DFT results

With DFT-PBE, we obtain for RuCuAl2 [P4/mmm] a resistivity times mean free path, ρλ (in the basal plane) of 12.38 10⁻¹⁶ Ω m² and a resistivity times mean free path, ρλ (along c) of 12.37 10⁻¹⁶ Ω m².
Calculations on AgTi [#164] with DFT-r2SCAN yield a resistivity times mean free path, ρλ (in the basal plane) of 20.69 10⁻¹⁶ Ω m² and a resistivity times mean free path, ρλ (along c) of 16.01 10⁻¹⁶ Ω m².
With DFT-PBEsol, we obtain for VWHfC3 [#156] a resistivity times mean free path, ρλ (in the basal plane) of 9.950 10⁻¹⁶ Ω m², a resistivity times mean free path, ρλ (along c) of 13.51 10⁻¹⁶ Ω m², a Poisson's ratio (Hill average) of 0.241, a longitudinal speed of sound in a polycrystal of 6.913 km/s, a transverse speed of sound in a polycrystal of 4.037 km/s and an elastic Debye temperature of 611.8 K.
With WC, we obtain for fcc Cu (-2.4% biaxial strain in the (001) plane) a resistivity times mean free path, ρλ (in the basal plane) of 6.501 10⁻¹⁶ Ω m² and a resistivity times mean free path, ρλ (along c) of 6.315 10⁻¹⁶ Ω m².
Calculations on WGeC2 [R3m] (on the lattice of WSiC2) with DFT-r2SCAN yield a resistivity times mean free path, ρλ (in the basal plane) of 12.84 10⁻¹⁶ Ω m² and a resistivity times mean free path, ρλ (along c) of 21.58 10⁻¹⁶ Ω m².
With WC, we obtain for bct Sn [#139] a resistivity times mean free path, ρλ (in the basal plane) of 5.707 10⁻¹⁶ Ω m² and a resistivity times mean free path, ρλ (along c) of 6.592 10⁻¹⁶ Ω m².
With DFT-PBEsol, we obtain for IrNb [#123] a resistivity times mean free path, ρλ (in the basal plane) of 5.597 10⁻¹⁶ Ω m² and a resistivity times mean free path, ρλ (along c) of 6.063 10⁻¹⁶ Ω m².
With vdW-DF-cx, we obtain for gamma AlTi (at 4 GPa) a resistivity times mean free path, ρλ (in the basal plane) of 7.862 10⁻¹⁶ Ω m² and a resistivity times mean free path, ρλ (along c) of 10.08 10⁻¹⁶ Ω m².
Calculations on kotulskite (PdTe) [P63/mmc] (+1.5% biaxial strain in the (0001) plane) with DFT-PBEsol yield a resistivity times mean free path, ρλ (in the basal plane) of 11.43 10⁻¹⁶ Ω m², a resistivity times mean free path, ρλ (along c) of 6.928 10⁻¹⁶ Ω m², an energy relative to the unstrained cell of 5.280 meV/atom and a mean in-plane stress, positive in tension of 2.680 GPa.
With DFT-PBEsol, we obtain for TiB2 [#191] (on the lattice of MgB2) a resistivity times mean free path, ρλ (in the basal plane) of 23.98 10⁻¹⁶ Ω m², a resistivity times mean free path, ρλ (along c) of 25.64 10⁻¹⁶ Ω m², a Poisson's ratio (Hill average) of 0.067, a longitudinal speed of sound in a polycrystal of 10.12 km/s, a transverse speed of sound in a polycrystal of 6.893 km/s and an elastic Debye temperature of 1057 K. Experiment gives unstrained TiB2 (P6/mmm) a Poisson's ratio of 0.11 (298 K), a longitudinal speed of sound of 11.3 km/s (ceramic, ultrasonic velocity), a transverse speed of sound of 7000 m/s (ceramic) and a Debye temperature of 1217 K (from elastic constants, resonant ultrasound spectroscopy).
With RPBE, we obtain for fluorite-type CoSi2 [Fm-3m] (-3% uniaxial strain along [001]) a resistivity times mean free path, ρλ (in the basal plane) of 9.044 10⁻¹⁶ Ω m², a resistivity times mean free path, ρλ (along c) of 10.01 10⁻¹⁶ Ω m², an energy relative to the unstrained cell of 4.969 meV/atom and a uniaxial stress, positive in tension of -4.189 GPa.
Calculations on CsN2 [I4/mmm] with DFT-PBEsol yield a resistivity times mean free path, ρλ (in the basal plane) of 24.69 10⁻¹⁶ Ω m² and a resistivity times mean free path, ρλ (along c) of 11.91 10⁻¹⁶ Ω m².
With BLYP, we obtain for hcp Zn [P63/mmc] (at 5 GPa) a resistivity times mean free path, ρλ (in the basal plane) of 10.07 10⁻¹⁶ Ω m² and a resistivity times mean free path, ρλ (along c) of 9.014 10⁻¹⁶ Ω m².
Calculations on SnCuPdSb [#156] (on the lattice of PdAuSnSb) with DFT-PBEsol yield a resistivity times mean free path, ρλ (in the basal plane) of 9.624 10⁻¹⁶ Ω m² and a resistivity times mean free path, ρλ (along c) of 14.69 10⁻¹⁶ Ω m².
With DFT-PBEsol, we obtain for AuGa2 [Fm-3m] (-1.5% uniaxial strain along [001]) a resistivity times mean free path, ρλ (in the basal plane) of 10.05 10⁻¹⁶ Ω m², a resistivity times mean free path, ρλ (along c) of 10.65 10⁻¹⁶ Ω m², an energy relative to the unstrained cell of 0.608 meV/atom and a uniaxial stress, positive in tension of -0.793 GPa.
Calculations on TiRhIrAl [P4mm] (on the lattice of TiRhCoAl) with DFT-PBEsol yield a resistivity times mean free path, ρλ (in the basal plane) of 7.565 10⁻¹⁶ Ω m² and a resistivity times mean free path, ρλ (along c) of 33.15 10⁻¹⁶ Ω m².
Calculations on hcp Li [#194] with DFT-PBEsol yield a resistivity times mean free path, ρλ (in the basal plane) of 9.883 10⁻¹⁶ Ω m² and a resistivity times mean free path, ρλ (along c) of 9.295 10⁻¹⁶ Ω m².
With DFT-PBEsol, we obtain for WCSi [#107] a resistivity times mean free path, ρλ (in the basal plane) of 10.12 10⁻¹⁶ Ω m² and a resistivity times mean free path, ρλ (along c) of 8.981 10⁻¹⁶ Ω m².
With revPBE, we obtain for Mo [#229] (+2% uniaxial strain along [111]) a resistivity times mean free path, ρλ (in the basal plane) of 6.259 10⁻¹⁶ Ω m², a resistivity times mean free path, ρλ (along c) of 6.198 10⁻¹⁶ Ω m², an energy relative to the unstrained cell of 5.279 meV/atom and a uniaxial stress, positive in tension of 4.728 GPa.
With DFT-PBEsol, we obtain for NbHfB2 [#166] (on the lattice of HfNbC2) a resistivity times mean free path, ρλ (in the basal plane) of 8.993 10⁻¹⁶ Ω m² and a resistivity times mean free path, ρλ (along c) of 8.995 10⁻¹⁶ Ω m².
With DFT-PBEsol, we obtain for tetragonal YC2 [#139] a resistivity times mean free path, ρλ (in the basal plane) of 11.60 10⁻¹⁶ Ω m² and a resistivity times mean free path, ρλ (along c) of 8.024 10⁻¹⁶ Ω m².
With DFT-PBEsol, we obtain for Ba2N [R-3m] (at 0.5 GPa) a resistivity times mean free path, ρλ (in the basal plane) of 21.17 10⁻¹⁶ Ω m² and a resistivity times mean free path, ρλ (along c) of 72.17 10⁻¹⁶ Ω m².
Calculations on AlB2-type YB2 (-3.6% biaxial strain in the (0001) plane, other dimensions held) with DFT-r2SCAN yield a resistivity times mean free path, ρλ (in the basal plane) of 9.610 10⁻¹⁶ Ω m², a resistivity times mean free path, ρλ (along c) of 14.48 10⁻¹⁶ Ω m², an energy relative to the unstrained cell of 43.86 meV/atom and a mean in-plane stress, positive in tension of -17.28 GPa.
Calculations on PdHf2 [#139] with DFT-r2SCAN yield a resistivity times mean free path, ρλ (in the basal plane) of 12.06 10⁻¹⁶ Ω m² and a resistivity times mean free path, ρλ (along c) of 12.21 10⁻¹⁶ Ω m².
With DFT-r2SCAN, we obtain for AgPt [#166] (on the lattice of PtCu) a resistivity times mean free path, ρλ (in the basal plane) of 6.697 10⁻¹⁶ Ω m² and a resistivity times mean free path, ρλ (along c) of 17.71 10⁻¹⁶ Ω m².
With DFT-PBEsol, we obtain for NiAs-type ScTe (+1.2% uniaxial strain along [0001]) a resistivity times mean free path, ρλ (in the basal plane) of 20.69 10⁻¹⁶ Ω m², a resistivity times mean free path, ρλ (along c) of 12.34 10⁻¹⁶ Ω m², an energy relative to the unstrained cell of 0.626 meV/atom and a uniaxial stress, positive in tension of 0.683 GPa.
Calculations on beta-brass (ZnCu) (-2% biaxial strain in the (111) plane) with DFT-r2SCAN yield a resistivity times mean free path, ρλ (in the basal plane) of 6.973 10⁻¹⁶ Ω m² and a resistivity times mean free path, ρλ (along c) of 7.056 10⁻¹⁶ Ω m².
With DFT-r2SCAN, we obtain for HfZr2N3 [I4/mmm] a resistivity times mean free path, ρλ (in the basal plane) of 7.242 10⁻¹⁶ Ω m², a resistivity times mean free path, ρλ (along c) of 14.40 10⁻¹⁶ Ω m², a Poisson's ratio (Hill average) of 0.252, a longitudinal speed of sound in a polycrystal of 7.140 km/s, a transverse speed of sound in a polycrystal of 4.112 km/s and an elastic Debye temperature of 595.3 K.
Calculations on TaN [P63mc] with DFT-PBEsol yield a resistivity times mean free path, ρλ (in the basal plane) of 32.56 10⁻¹⁶ Ω m², a resistivity times mean free path, ρλ (along c) of 35.37 10⁻¹⁶ Ω m² and an energy relative to the WC type structure of 449.5 meV/atom.
With DFT-PBEsol, we obtain for fcc Pt (+3% biaxial strain in the (001) plane, other dimensions held) a resistivity times mean free path, ρλ (in the basal plane) of 3.682 10⁻¹⁶ Ω m², a resistivity times mean free path, ρλ (along c) of 3.585 10⁻¹⁶ Ω m², an energy relative to the unstrained cell of 46.28 meV/atom and a mean in-plane stress, positive in tension of 15.08 GPa.
With DFT-r2SCAN, we obtain for Ag [Fm-3m] (+1.5% biaxial strain in the (001) plane) a resistivity times mean free path, ρλ (in the basal plane) of 8.509 10⁻¹⁶ Ω m², a resistivity times mean free path, ρλ (along c) of 8.577 10⁻¹⁶ Ω m², an energy relative to the unstrained cell of 1.781 meV/atom and a mean in-plane stress, positive in tension of 1.113 GPa.
Calculations on D022 Pd3Nb with DFT-r2SCAN yield a resistivity times mean free path, ρλ (in the basal plane) of 11.68 10⁻¹⁶ Ω m² and a resistivity times mean free path, ρλ (along c) of 19.77 10⁻¹⁶ Ω m².